- Sn$_4$GeS$_5$Se$_5$ in No. 156, -3% (0001) biaxial strain: PBEsol+D3 (remark: doubtful: so small a gap may close between the k-points) theoretical VBM–CBM gap 0.0 eV
- spinel CdIn2Se4 in Fd-3m: HSE (remark: doubtful: the step to a band edge, which was taken from another method's bands, may not hold here) theoretical VBM–CBM gap 1.0 eV [measured: CdIn2Se4 (phase not stated): band gap 1.55 eV (298 K)]
- HfTa$_2$V$_4$N$_7$ in No. 12: r²SCAN theoretical VBM–CBM gap 0.0 eV
- ordered Hg$_{0.25}$Zn$_{0.75}$Te in No. 156: GGA-PBE theoretical VBM–CBM gap 0.4 eV
- Ga3AlAs4 in Amm2, at 4 GPa: GGA-PBE theoretical VBM–CBM gap 0.8 eV [measured: Ga0.75Al0.25As (alloy, F-43m): band gap 1.81 eV (film, 300 K, direct, reflectivity)]
- PbAl$_2$Te$_4$ in No. 97: revPBE theoretical VBM–CBM gap 0.9 eV
- CuAu-ordered Ga2SbAs in P-4m2, +1.12% shear strain between [110] and [001]: DFT-LDA theoretical VBM–CBM gap 0.0 eV [measured: unstrained GaAs0.5Sb0.5 (alloy, F-43m): band gap 0.81 eV]
- ZnCdGa$_4$O$_8$ in No. 216, -3% (001) biaxial strain: HSE06@PBE theoretical VBM–CBM gap 3.7 eV
- CsScHf$_2$O$_6$ in No. 123: GGA-PBE theoretical VBM–CBM gap 1.7 eV
- Cu2InAlO4 in C2/m: HSE theoretical VBM–CBM gap 2.3 eV
- Sr$_2$HfPbO$_6$ in No. 225: HSE06@PBE theoretical VBM–CBM gap 4.3 eV
- Li$_3$BiS$_3$ in No. 161, at the lattice parameters of Li$_3$BiSe$_3$: PBE0 theoretical VBM–CBM gap 4.0 eV
- CdSnO2 in P4mm, at 4.5 GPa: r²SCAN+rVV10 theoretical VBM–CBM gap 0.4 eV
- SnGeSeTe in No. 6, uniaxial [010] strain of +1.6%, laterally clamped: rev-vdW-DF2 theoretical VBM–CBM gap 0.4 eV
- Al in Fm-3m, at 3 GPa: AM05 theoretical VBM–CBM gap 0.0 eV [measured: Al (Fm-3m) at ambient pressure: band gap 0 eV (a metal, no gap)]
- Sr2PbTiO6 in P4mm: DFT-LDA (remark: doubtful: it relaxed to a cell whose proportions differ from the given one's by over 8%) theoretical VBM–CBM gap 1.0 eV
- ordered Hf$_{0.4}$Zr$_{0.6}$Se$_2$ in No. 139: LAK theoretical VBM–CBM gap 0.0 eV
- Fe$_3$CoNi$_2$ in No. 12, +2% axial strain in the [001] direction: GGA-PBE theoretical VBM–CBM gap 0.0 eV
- kieserite-type H2CoSeO5, -3% biaxial strain in (001), no Poisson relaxation: GGA-PBE theoretical VBM–CBM gap 0.5 eV
- ordered In$_{0.5}$Ga$_{0.5}$S in No. 187: HSE06@PBE theoretical VBM–CBM gap 1.8 eV
- Y$_3$Sc$_2$InN$_6$ in No. 156: HSE theoretical VBM–CBM gap 1.4 eV
- ordered Sn$_{0.75}$Ge$_{0.25}$ in No. 156, at the lattice parameters of Sn$_3$Si: vdW-DF theoretical VBM–CBM gap 0.0 eV
- CsCl-type CsH: HSE06@PBE theoretical VBM–CBM gap 3.5 eV [measured: CsH (Fm-3m): band gap 4.4 eV (at zero pressure)]
- ordered ZnS$_{0.5}$Te$_{0.5}$ in No. 160: r²SCAN theoretical VBM–CBM gap 0.8 eV [measured: ZnS0.5Te0.5 (alloy): band gap 2.36 eV]
- hexagonal LaCl$_3$ in No. 176, (0001) plane strained biaxially by -2.4%, remaining dimensions unchanged: HSE theoretical VBM–CBM gap 5.7 eV [measured: unstrained LaCl3 (P63/m): band gap 7.0 eV]
- BaCaTi$_2$O$_6$ in No. 123: HSE06+D3(BJ) theoretical VBM–CBM gap 3.3 eV
- K$_2$NF in No. 187, pressurized to 5 GPa: GGA-PBE theoretical VBM–CBM gap 0.0 eV
- Pr2AuO4 in I4/mmm: SCAN theoretical VBM–CBM gap 0.0 eV
- Cd$_2$ZnS$_2$Se in No. 156: GGA-PBEsol theoretical VBM–CBM gap 0.6 eV
- LuPb2AsO6 in P4/mmm: GGA-PBEsol theoretical VBM–CBM gap 0.0 eV
- SnSiS in No. 129, pressurized to 6 GPa: rSCAN theoretical VBM–CBM gap 0.0 eV
- AlBN$_2$ in No. 156: GW (G₀W₀@PBE) theoretical VBM–CBM gap 5.6 eV